Simulation summary

At the SevenNet-0 (machine-learned potential) level, ScMo5 [C2/m] (-1.5% biaxial strain in the (001) plane) (remark: without LO-TO splitting) shows a highest Γ-point phonon frequency of 233 cm⁻¹.
According to HSE06, Ti3Zn [I4/mmm] (remark: without LO-TO splitting) has a highest Γ-point phonon frequency of 280 cm⁻¹.
At the rVV10 level, ordered PtSe1.2Te0.8 [P3m1] (+1.5% uniaxial strain along [11-20]) (remark: without LO-TO splitting) shows a highest Γ-point phonon frequency of 189 cm⁻¹.
At the PET-MAD-S 1.6 (machine-learned potential) level, NaTaAs2 [I-42d] (remark: without LO-TO splitting) shows a highest Γ-point phonon frequency of 284 cm⁻¹.
According to PET-OMat-S (machine-learned potential), CdSn3Se4 [P4/mmm] (remark: without LO-TO splitting) has a highest Γ-point phonon frequency of 140 cm⁻¹.
According to SevenNet-0 (machine-learned potential), SrPdCu4 [F-43m] (remark: without LO-TO splitting) has a highest Γ-point phonon frequency of 270 cm⁻¹.
At the PBEsol level, RbBrF6 (rubidium hexafluorobromate(V)) [R-3m] (remark: without LO-TO splitting) shows a highest Γ-point phonon frequency of 556 cm⁻¹. Experimentally, RbBrF6 (R-3) has a highest zone-centre phonon of 564 cm⁻¹ (powder, Raman spectroscopy at room temperature).
At the PBEsol level, PtAg2Cu4 [I4/mmm] (remark: without LO-TO splitting) shows a highest Γ-point phonon frequency of 253 cm⁻¹.